B6Co2Gd (Immm, no. 71) by r2SCAN meta-GGA => V/N 8.8 A^3/atom
As2GeTe4 (R-3m, no. 166) by r2SCAN meta-GGA => V/N 28.6 A^3/atom
SD-Li2NO2P by r2SCAN meta-GGA => V/N 9.5 A^3/atom
IBr (Cmcm) by r2SCAN meta-GGA => V/N 40.1 A^3/atom
Ag4CaSb2 (R-3m, no. 166) by r2SCAN meta-GGA => V/N 22.3 A^3/atom
BaGaH5 (F-43m, no. 216) by r2SCAN meta-GGA => V/N 12.2 A^3/atom
half-Heusler LiCdAs (F-43m) by r²SCAN+rVV10 => V/N 20.3 A^3/atom
Cd2F7K3 (Cmc21, no. 36) by r2SCAN meta-GGA => V/N 17.2 A^3/atom
CoNb4P (P4/mcc, no. 124) by r²SCAN+rVV10 => V/N 15.5 A^3/atom [lab value: volume = 15.58 Å³/atom (diffraction)]
CaGePdSi2 (I4mm, no. 107) by DFT (PBEsol) => V/N 18.1 A^3/atom
Os2Ir3PtBe3 (I4mm) by r2SCAN meta-GGA => V/N 12.0 A^3/atom
Be2Ir3Lu (P6/mmm, no. 191) by r2SCAN meta-GGA => V/N 14.1 A^3/atom
Cd2In3Sc (P-3m1, no. 164) by r2SCAN meta-GGA => V/N 22.5 A^3/atom
KP3Si2 (P-4m2, no. 115) by r2SCAN meta-GGA => V/N 21.3 A^3/atom [lab value: KP3Si2 (C2/c): volume = 22.44 Å³/atom (296 K, diffraction)]
CoGeSr (P4/nmm, no. 129) by r²SCAN+rVV10 => V/N 24.0 A^3/atom
Cu4HfS3 (P-43m, no. 215) by HSE06 hybrid DFT => V/N 16.3 A^3/atom